Calculated properties

* Ga4TeSeS2 (space group P3m1), +0.8% biaxial strain in the (0001) plane: r2SCAN+rVV10 calculated E<sub>g</sub> 0.77 eV
* wurtzite AlAs (space group P6<sub>3</sub>mc), [11-20] axis strained uniaxially by -3.6%: HSE06@PBE calculated E<sub>g</sub> 2.03 eV [observed: unstrained AlAs (F-43m): band gap 2.16 eV (approximate)]
* Ga<sub>6</sub>P<sub>5</sub>As (space group C222): HSE06@PBE calculated E<sub>g</sub> 2.12 eV
* W<sub>2</sub>GeSi<sub>3</sub> (space group Cm): r²SCAN calculated E<sub>g</sub> 0.00 eV
* LuGe<sub>2</sub>TaO<sub>6</sub> (space group P4/mmm): LDA calculated E<sub>g</sub> 0.15 eV
* ScNbCo<sub>2</sub>Sn<sub>2</sub> (space group R3m): LDA calculated E<sub>g</sub> 0.00 eV
* Ga<sub>3</sub>Al<sub>5</sub>N<sub>8</sub> (space group Pm): GGA-PBEsol calculated E<sub>g</sub> 3.16 eV
* BaPbOS (space group R3m), [0001] axis strained uniaxially by -1%: LAK calculated E<sub>g</sub> 2.51 eV
* B2 TlCl: B3PW91 calculated E<sub>g</sub> 3.20 eV [observed: band gap 3.2 eV (cubic)]
* Hf<sub>2</sub>GeSiO<sub>8</sub> (space group I-4): HSE06@PBE calculated E<sub>g</sub> 6.57 eV
* cubic Ba<sub>2</sub>BiTaO<sub>6</sub>, biaxially strained by +0.8% in the (001) plane: optB88-vdW calculated E<sub>g</sub> 2.75 eV [observed: Ba2BiTaO6 (R-3): band gap 3.2 eV (film, 40 nm, optical absorption)]
* Ga<sub>3</sub>AlO<sub>6</sub> (space group R3), biaxially strained by +1.6% in the (0001) plane: GGA-PBE calculated E<sub>g</sub> 3.13 eV [observed: Al0.5Ga1.5O3 (alloy, monoclinic beta, C2/m): band gap 5.15 eV (film, XPS energy loss onset)]